TaMoSn2S8 (tantalum molybdenum tin sulfide) [Pmm2]; LDA; volume: 19.9 A^3/atom
LiC (lithium carbide) [P-6m2]; PBEsol; crystallographic density Dx: 2.014 g/cm³; average nearest-neighbour interatomic distance: 2.157 Å; cell parameter a: 2.306 Å; cell length c: 3.393 Å; minimum nearest-neighbour distance for Li: 2.157 Å [experiment: LiC (orthorhombic, Immm): density = 1.3 g/cm³]
InGaAl2O6 (indium gallium aluminum oxide) [Cm], +1% biaxial strain in (001), no Poisson relaxation; PBE; electron band mass: 0.27 mₑ
GST-124 (GeSb2Te4), 2D slab, biaxial in-plane strain ε = -2%; PBE (remark: doubtful); VBM depth below vacuum: 4.40 eV
titanium(IV) oxide (TiO2) [P42/mnm], keeping the HfO2 lattice; PBEsol; minimum optical phonon frequency ω_min at the Γ point (imaginary modes negative): -323.0 cm^-1; orientationally averaged electronic relative permittivity εr,∞: 8.743; zero-frequency electronic refractive index (directional average): 2.957 [experiment: unstrained TiO2 (rutile, P42/mnm): electronic permittivity = 7, refractive index = 2.903 (at 589 nm, higher of two principal indices)]
PbSrHf2O6 (lead strontium hafnium oxide) [P4/mmm]; PBE (remark: doubtful: it includes the strain energy of another functional's geometry); heat of formation: -2.97 eV per atom
Mo4S5Se3 [P3m1], -2.4% biaxial strain in the (0001) plane; PBE+D3(BJ); volume: 17.5 A^3/atom
La-Sc-Nb compound La2ScNb [Pmm2]; vdW-DF-cx; volume: 25.9 A^3/atom
ZnSnO3 [R3c]; PBE (remark: doubtful); orientationally averaged electronic relative permittivity εr,∞: 5.042; zero-frequency electronic refractive index (directional average): 2.245
gamma-titanium monoaluminide [P4/mmm]; PBE; DOS within ~0.2 eV of EF: 0.910 states/eV per atom; average electron speed at the Fermi level: 3.691 10⁵ m/s; energy per atom referenced to the CuPt-type structure: -217.1 meV/atom
trinickel boride (Ni3B) [Pnma]; LDA; volume: 8.9 A^3/atom [experiment: volume = 9.48 Å³/atom (293 K, diffraction)]
HfSiO4 [C2/m], on the lattice of HfTiO4; PET-OMat-S (machine-learned potential) (remark: without LO-TO splitting); ω_max(Γ): 710 cm^-1 [experiment: unstrained HfSiO4 (I41/amd): highest zone-centre phonon = 1022 cm⁻¹ (powder, Raman spectroscopy)]
AuCuF2 (gold copper fluoride) [R3m], at 1.5 gigapascals; SevenNet-0 (machine-learned potential); volume: 13.4 A^3/atom
rutile-type palladium difluoride [P42/mnm]; LDA; DOS within ~0.2 eV of EF: 0.763 states/eV per atom
CdHg3S2Se2 [P3m1]; PBE; volume: 28.6 A^3/atom
PtPdSi2 (platinum palladium silicide) [Pmn21], keeping the PtNiSi2 lattice; LDA (VWN); DOS within ~0.2 eV of EF: 0.203 states/eV per atom